Calculated properties

formula & symmetry & case & experimental value & theory & mean atomic volume [A^3/atom] \\
\hline
Au$_2$PdIn & I4/mmm & - & - & PET-OMat-S (machine-learned potential) & 18.0 \\
Ge$_2$N$_2$O & Imm2 & +1.6% isotropic strain within the (001) plane & unstrained Ge2N2O (Cmc21): volume = 13.68 Å³/atom (diffraction) & r2SCAN meta-GGA & 14.1 \\